SrMn2F6 (P-31m, #162) / r2SCAN+U / net magnetization: 1.1 μB/atom
NiP4O11 (P21/c, #14) / r2SCAN+U / cell volume per atom: 13 Å³/atom [expt.: volume 12.85 Å³/atom (299 K, diffraction)]
YbBr2 (Pbcn, #60) / r2SCAN+rVV10 / average electron effective mass: 0.31 mₑ
SrRuO4 (I41/a, #88) / r²SCAN / largest sphere-integrated spin magnetisation: 0.80 Bohr magnetons
KNa3Zn2Ge2 (Pm, #6) / r²SCAN / 3p orbital population per K atom (occupied states): 6.0 / centre of gravity of the occupied K 3p states with respect to the Fermi energy: -14.92 eV / 3d orbital population per Zn atom (occupied states): 10 / centre of gravity of the occupied Zn 3d states with respect to the Fermi energy: -7.42 eV / 4s orbital population per Ge atom (occupied states): 1.7 / centre of gravity of the occupied Ge 4s states with respect to the Fermi energy: -7.85 eV
Pr2Cu2O2TeSe (P4mm, #99) / r²SCAN / energy separation between the two highest valence bands: 0.00 eV
Cs3Y2PuTe6 (C2/m, #12) / r2SCAN+rVV10 / yttrium electric field gradient (V_zz): 0.50 ×10²¹ V/m² / EFG asymmetry (Y): 0.02
K2AcUS4 (P2/m) / r2SCAN+rVV10 / cell volume per atom: 29 Å³/atom
ScNi6Si6 (P6/mmm, #191) / r²SCAN / λ_dip (reflectance): 480 nm / dip reflectance: 41 %
BaSrTi2N4 (P4mm, #99) / r²SCAN / m_h* (ab plane): 0.72 mₑ / hole effective mass along c: 8.2 mₑ
Ru2RhPt6 (C2/m, #12) / r²SCAN / average imaginary part of the interband relative permittivity (800–2500 nm): 102
Sr6InGa2 (Immm, #71) / r²SCAN / ħω_p: 2.03 eV / rms Fermi velocity ⟨v_F²⟩^(1/2): 2.98 ×10⁵ m/s / bulk resistivity × electron mean free path: 43.0 ×10⁻¹⁶ Ω m² / lowest plasma frequency ω_p: 1.50 eV / maximum Drude plasma frequency: 2.68 eV / resistivity–mean free path product along the best axis: 34.4 ×10⁻¹⁶ Ω m²
KBiSnBr6 (P42nm, #102) / r2SCAN+rVV10 / Bi quadrupolar coupling constant C_Q (absolute value): 48.7 MHz / Bi NQR frequency ν_NQR (highest line): 7.55 MHz / tin electric field gradient (V_zz): -2.24 ×10²¹ V/m² / EFG asymmetry (Sn): 0.76
RhSi3P3 (P1) / r²SCAN / shear modulus μ: 94.6 GPa / modulus of elasticity: 229 GPa / Poisson's ratio: 0.21 / D_calc: 3.99 g cm⁻³ / K: 131 GPa / elastic anisotropy index Aᵁ: 0.66
MoRu2 (C2/m) / r²SCAN (remark: metallic, and in good metals electrons carry most of the heat) / bulk-to-shear modulus ratio: 2.08 / longitudinal speed of sound: 6.57 km/s / transverse speed of sound: 3.55 km/s / average acoustic velocity: 3.97 km/s / Debye temp.: 488 K / minimal lattice thermal conductivity (k_min): 1.3 W/(m K)
Cu6FeTiSe8 (P-42m, #111) / r²SCAN / average Bader volume of Cu: 14.5 Å³ / average Bader volume of Fe: 11.3 Å³ / average Bader volume of Ti: 9.9 Å³ / average Bader volume of Se: 30.0 Å³
Mn2CoZn (P4mm, #99) / r²SCAN / cobalt electric field gradient (V_zz): 2.42 ×10²¹ V/m² / EFG asymmetry (Co): 0.00 / Co quadrupolar coupling constant C_Q (absolute value): 24.6 MHz / Co NQR frequency ν_NQR (highest line): 5.27 MHz / zinc electric field gradient (V_zz): -1.06 ×10²¹ V/m² / EFG asymmetry (Zn): 0.00
EuZnGe (P63/mmc, #194) / r²SCAN (remark: metallic, and in good metals electrons carry most of the heat) / bulk-to-shear modulus ratio: 1.26 / longitudinal speed of sound: 4.04 km/s / transverse speed of sound: 2.51 km/s / average acoustic velocity: 2.76 km/s / Debye temp.: 290 K / minimal lattice thermal conductivity (k_min): 0.63 W/(m K)
Sr3Zn2Ge2 (C2/m, #12) / r²SCAN / formation energy per atom: -0.5 eV atom⁻¹
NbCuGa2 (P4/mmm) / r²SCAN / ⟨q_Bader⟩(Nb): 0.82 e / ⟨q_Bader⟩(Cu): -0.37 e / ⟨q_Bader⟩(Ga): -0.23 e
GeH4 (P212121) / r2SCAN + spin-orbit coupling / r²SCAN energy gap with spin-orbit interaction: 6.44 eV
ScAl2B28 (P1, #1) / r²SCAN / electron effective mass for density of states calculations: 1.5 mₑ / conduction-band effective DOS at 300 K: 4.4e+19 cm^-3 / ΔE to next CB: 0.25 eV / hole effective mass: 2.1 mₑ / m*_DOS,h: 4.5 mₑ / effective density of states at the valence band edge at 300 K: 2.4e+20 cm^-3
Ca4Ga3 (R-3m, #166) / r²SCAN / L*: 82 / a* (CIELAB colour): 3 / CIELAB b*: 2 / C*_ab: 3
C8H8Cl4N4Pt (Cmce, #64) / r2SCAN+rVV10 / E_coh with spin-orbit coupling: 4.57 eV atom⁻¹
WMnRhIr (Pmmm, #47) / r²SCAN / average Bader volume of W: 13.7 Å³ / average Bader volume of Mn: 9.9 Å³ / average Bader volume of Rh: 15.0 Å³ / average Bader volume of Ir: 17.5 Å³
BaMg8Ag4 (I4/mmm, #139) / r²SCAN / stiffness matrix element C11: 89.8 GPa / stiffness matrix element C12: 25.1 GPa / stiffness matrix element C13: 26.8 GPa / stiffness matrix element C33: 95.7 GPa / stiffness matrix element C44: 7.0 GPa / stiffness matrix element C66: 14.4 GPa
Na3LiMo2O6 (P-1, #2) / HSE / maximum absolute local magnetic moment on Mo (atomic-sphere integration): 1.03 Bohr magnetons
Sc2RuZnC (P4/mmm, #123) / r²SCAN / 3d orbital population per Sc atom (occupied states): 1.9 / centre of gravity of the occupied Sc 3d states with respect to the Fermi energy: -2.32 eV / 4d orbital population per Ru atom (occupied states): 7.1 / centre of gravity of the occupied Ru 4d states with respect to the Fermi energy: -2.80 eV / 3d orbital population per Zn atom (occupied states): 10 / centre of gravity of the occupied Zn 3d states with respect to the Fermi energy: -7.27 eV
La2MgVO6 (P21/c) / r2SCAN+U / ⟨q_Bader⟩(La): 2.15 e / ⟨q_Bader⟩(Mg): 1.75 e / ⟨q_Bader⟩(V): 2.20 e / ⟨q_Bader⟩(O): -1.37 e
LaW8O24 (I4/mmm, #139) / r2SCAN+U / formation energy per atom: -2.3 eV atom⁻¹
HfNbRh6 (P4/mmm) / r²SCAN / B_0: 257 GPa
Zr3NiSi3 (C2/m, #12) / r²SCAN / average Bader volume of Zr: 14.7 Å³ / average Bader volume of Ni: 14.4 Å³ / average Bader volume of Si: 18.9 Å³